DFT results

r2SCAN with the coupling to phonons run on Tm6RuZn5 in Cmmm finished: Sommerfeld constant γ from r2SCAN = 19.66 mJ/(mol K²)
r2SCAN run on RbInW2O8 in P-3m1 finished: electronic dielectric permittivity εel (r2SCAN meta-GGA) = 2.75
Boltzmann equation in r2SCAN run on wurtzite GaN in P63mc finished: off-diagonal share of the lattice thermal conductivity at room temperature from r2SCAN Boltzmann transport = 0.00 %, ratio of maximum to minimum directional lattice thermal conductivity at room temperature from the Boltzmann transport equation with the r2SCAN functional = 1.01, worst-direction phonon thermal conductivity kph at room temperature (Boltzmann transport, r2SCAN) = 229.82 W m-1 K-1, mean relative phonon linewidth at room temperature (BTE, r2SCAN) = 0.20 %, orientationally averaged κ_lat at room temperature from r2SCAN = 230.7 W m-1 K-1 [measured: thermal conductivity = 220 W/(m K)]
r2SCAN run on NdMg5Bi4 in P-3m1 finished: shear modulus = 17 GPa, E = 45 GPa
r2SCAN run on Y2PdGa (10-1) surface in P21/m finished: specific surface energy = 0.95 J/m²
r2SCAN run on Ca3Pr2Pb4 in P21/c finished: density ρ = 7.18 g/cm³, decomposition energy ΔEd (compound minus competing phases) = -38 meV per atom, DOS at EF = 0.05 per eV per atom
r2SCAN run on Ca3Pr3Si4 in Amm2 finished: density ρ = 4.09 g/cm³, decomposition energy ΔEd (compound minus competing phases) = 24 meV per atom, DOS at EF = 0.45 per eV per atom
derived from displacements and Berry phases for the dielectric response (r2SCAN) run on Zn3MnS4 in I-42m finished: average frequency of the IR-active modes = 273 cm⁻¹
a Pourbaix diagram (r2SCAN, with tabulated energies of ions and oxides) run on Ca2Ir2O7 in Fd-3m, pH: 7 finished: Gibbs free energy relative to the stable Pourbaix phases at 1.23 V and pH 7 = 0.17 eV atom⁻¹, fraction of non-O, non-H atoms dissolved or released as gas at pH 7 and 1.23 V = 50 %, volume ratio of oxygen-containing solid products to the parent phase at pH 7 and 1.23 V = 0.5
r2SCAN+rVV10 run on CdAlSbSe in Pmn21 finished: magnetic moment = 0.00 Bohr magnetons per atom
r2SCAN run on Si2BAs in R3m finished: atomic volume = 16.9 Å³/atom
DD-r2SCANH with spin-orbit coupling run on zircon (ZrSiO4) finished: smallest vertical gap relative to the band gap Eg, both from DD-r2SCANH = 0.29 eV